Computed values

BiK₃As₆Se₁₂ (P3̄, No. 147); hybrid DFT (HSE06); computed lowest direct bandgap: 2.08 eV
Rh₂Y₃(101̄1) (R3̄, No. 148); r2SCAN+rVV10; γ_surf: 1.21 J/m^2
WB₂P₄ (P6₃mc, No. 186); DFT (r2SCAN); bulk modulus: 163 GPa
Al₈Ga₂₈N₃₆:Sb; VASP (PBE+U); defect level above the VBM: 0.9461 eV; hole capture barrier: 0.360 eV; log10 hole capture coefficient: -10.3 cm³/s; T_peak (DLTS): 552 K
Ca/GaP(110) interface with an interlayer of 3 atomic layers of MgS; PBEsol line-up and work functions (HSE06 valence edge cancels); index of interface behavior S: 0.35
PdSrLi (P6₃/mmc, No. 194); DFT (r2SCAN); computed bandgap: 0.00 eV
Cu3AsS4 (Pmn21); hybrid DFT (HSE06); bandgap calculated with the HSE06 hybrid functional: 0.95 eV; vs experiment: band gap 1.24 eV
zircon-type VLuO₄; DFT (r2SCAN); net magnetization: 0.00 μB per atom
VGaO₄ (Cmcm, No. 63); r2SCAN+rVV10; net magnetization: 0.00 μB per atom
FER zeolite (SiO₂) at 3 bar and 270 K; PBE-D3(BJ); framework energy above the quartz analogue: 10.3 kJ/mol per T
Cs2ZrF6 (P-3m1); DFT (r2SCAN); ρ: 4.43 g/cc; energy above the lowest-energy combination of other phases: -52 meV per atom; crystal binding energy relative to isolated atoms: 5.06 eV per atom
(111)-oriented germanium with a mixed monolayer (⅓ P, ⅔ CF₃) under an applied strain of +0.5%; DFT (PBEsol); grafting energy: 0.705 eV per site
GaAs: GaAs with 2 N and 1 H added, and 2 As and 1 Ga removed, in charge state −2, structure 17218a; DFT (r2SCAN); E − E_start: -0.50 eV
BiPbNi₂Sc₂ (P4̄m2, No. 115); DFT (r2SCAN); ρ: 8.62 g/cc; energy above the lowest-energy combination of other phases: -22 meV per atom; crystal binding energy relative to isolated atoms: 4.33 eV per atom; electronic DOS g(E_F): 0.59 per eV per atom
Bi2(SO4)3 (R-3); G0W0 with spin-orbit coupling; computed bandgap: 6.02 eV
Cl|Ge2Si3|NC at −2% strain with 25×10¹² holes per cm²; our DFT code (LDA, rigid bands); Stark-induced change in the band gap: 154 meV; CET: 1.63 nm
SnHfO₄ (Pnc2, No. 30); hybrid DFT (HSE06); computed bandgap: 4.80 eV
RbPaO3 (Pm-3m); DFT (r2SCAN); average volume per atom: 16.8 Å³ per atom
TaS2Cl2 (P-1); r2SCAN+rVV10; net magnetization: 0.00 μB per atom
Li3NpO5 (C2/m); r2SCAN+rVV10; average volume per atom: 12.3 Å³ per atom
Pa₃O₄N₂Cl (R3̄m, No. 166); DFT (PBE); computed lowest direct bandgap: 2.16 eV
Cu₆La₂Ba(0001) (P6/mmm, No. 191); DFT (r2SCAN); γ_surf: 0.84 J/m^2
Si–S–Si(O)(O) dimer capped with fluorine on the left and hydrogen on the right, at a strain of −1%; Quantum ESPRESSO (PBE, equivalent core); ΔBE(O 1s): -0.40 eV; Si 2p chemical shift for the left atom: 1.72 eV
CaBa₂H₆ (P3̄, No. 147); DFT (r2SCAN); average volume per atom: 16.7 Å³ per atom